trigonal HfTi₂Se₆ (P3̄1m)
functional: r²SCAN+rVV10
lattice parameter along the a axis: 6.270 angstrom
lattice parameter c: 6.121 angstrom
mass density: 5.961 g/cc
mean NN distance: 2.575 angstrom
mean bond length at the Ti site for 6-fold coordination: 2.566 angstrom

hexagonal Nb₂ZnC (P6₃/mmc), ε_biax = +1% in the (101̄0) plane
functional: PET-OMat-S (machine-learned potential)
ΔE vs. the undeformed cell: 2.379 meV atom⁻¹
avg. in-plane stress (+ = tension): 2.502 GPa

cubic Ti₄N (Pm3̄m), in the Zr₄N lattice
functional: DFT-LDA
DOS within ~0.2 eV of EF: 1.434 states/eV per atom
max. atomic spin moment ms: 0.000 Bohr magnetons

Ti2Pd2GeSi (R3m)
functional: HSE06 hybrid DFT
computed smallest valence-to-conduction band gap at the same k-point: 1.652 eV

cubic MgPd₂Ag (Fm3̄m)
functional: PET-OMat-S (machine-learned potential)
bulk modulus K: 111 GPa

cubic Sr₃InO (Pm3̄m)
functional: DFT (PBEsol)
heat of formation: -1.3 eV/atom

monoclinic ordered Si₀.₅Sn₀.₅O₂ (P2₁/c)
functional: r2SCAN meta-GGA
average volume per atom: 10 Å³ per atom

rhombohedral SbInF₆ (R3̄)
functional: WC
heat of formation: -2.4 eV/atom

monoclinic Be₂ZnSe₃ (Cc)
functional: MACE-MPA-0 (machine-learned potential)
average volume per atom: 19 Å³ per atom

tetragonal PtNiCoAl₃ (P4mm)
functional: DFT (PBEsol)
softest optical mode frequency at q = 0 (negative if unstable): 82.67 1/cm

ScAuCu (Cmcm)
functional: r2SCAN meta-GGA
computed E_gap: 0.0 eV

tetragonal NbPd₄ (I4/m)
functional: DFT-LDA
average volume per atom: 15 Å³ per atom

tetragonal Nb₂MoZn (P4/mmm), uniaxial strain ε = -2.25% along [110]
functional: optB88-vdW
DOS within ~0.2 eV of EF: 0.518 states/eV per atom
ΔE vs. the undeformed cell: 5.350 meV atom⁻¹
uniaxial stress (+ tensile, − compressive): -4.505 GPa

NbW (Fd-3m), -1% uniaxial strain along [001]
functional: HSE06 hybrid DFT
softest optical mode frequency at q = 0 (negative if unstable): 175.1 1/cm

rhombohedral MgHfO₃ (R3c)
functional: DFT (PBEsol)
remark: without LO-TO splitting
highest optical phonon frequency at Γ: 749 1/cm

tetragonal NaAlGeO₄ (I4̄)
functional: SCAN+rVV10
electron effective mass m*: 0.44 mₑ

trigonal CsZnSbCl₆ (P312)
functional: r2SCAN meta-GGA
average volume per atom: 34 Å³ per atom

monoclinic Hf₂ZrIr₆Pt₃ (C2/m)
functional: SevenNet-0 (machine-learned potential)
bulk modulus K: 259 GPa

davemaoite (CaSiO₃) (Pm3̄m), (110) biaxial strain, ε∥ = +4.5%, ε⊥ = 0
functional: DFT (PBEsol)
remark: without LO-TO splitting
highest optical phonon frequency at Γ: 645 1/cm

tetragonal AgIn₃As₂Te₂ (P4̄m2)
functional: DFT (PBEsol)
remark: without LO-TO splitting
highest optical phonon frequency at Γ: 207 1/cm

rhombohedral ZrV₂N₃ (R32), in the ZrNb₂N₃ lattice
functional: r²SCAN+D3(BJ)-ATM
DOS within ~0.4 eV of EF: 0.390 states/eV per atom
spin polarisation in the vicinity of the Fermi level: -27.64 %
max. atomic spin moment ms: 1.592 Bohr magnetons

monoclinic InSn₂Te₃ (C2/m)
functional: DFT (PBEsol)
average volume per atom: 30 Å³ per atom

monoclinic PbCl₂ (P2₁/m), (100) biaxial strain, ε∥ = +1.5%, ε⊥ = 0
functional: DFT (PBEsol)
ΔE vs. the undeformed cell: 2.102 meV atom⁻¹
avg. in-plane stress (+ = tension): 0.748 GPa

monoclinic ordered WSe₀.₂₅S₀.₇₅Te (Cm)
functional: SCAN
directionally averaged hole effective mass (harmonic mean): 1.282 mₑ

cubic Fe₂CoGe (F4̄3m)
functional: DFT-LDA
magnetic moment per atom: 1.3 μB per atom
lab value: saturation moment per atom = 1.25 μB (polycrystal, 5 K, SQUID magnetometry at 5 T)

zircon-type YVO₄
functional: DFT (PBEsol)
bulk modulus K: 138 GPa
lab value: bulk modulus = 138 GPa

tetragonal Al₂SiS (I4̄2d)
functional: WC
electron effective mass m*: 0.33 mₑ

rhombohedral LaPtNiGa (R3m)
functional: DFT (PBEsol)
softest optical mode frequency at q = 0 (negative if unstable): 84.80 1/cm
basal-plane resistivity due to electron-phonon scattering at 300 K: 18.78 μΩ·cm
e-ph resistivity at 300 K (I ∥ c): 41.68 μΩ·cm
electron-phonon coupling strength λ: 0.515
electronic mean free path ℓ at 300 K: 5.597 nm

trigonal ordered In₀.₂₅Al₀.₇₅P₀.₇₅As₀.₂₅ (P3m1), in the InGa₃P₃As lattice
functional: HSE06 hybrid DFT
softest optical mode frequency at q = 0 (negative if unstable): 58.93 1/cm

cubic MnRhPtZn (F4̄3m)
functional: DFT (PBEsol)
bulk modulus K: 204 GPa

rhombohedral Be₂CdZn₂S₅ (R3m), pressure: 16 GPa
functional: DFT (PBEsol)
average volume per atom: 16 Å³ per atom

orthorhombic B₅N₄P (Imm2)
functional: r2SCAN meta-GGA
remark: without LO-TO splitting
highest optical phonon frequency at Γ: 1140 1/cm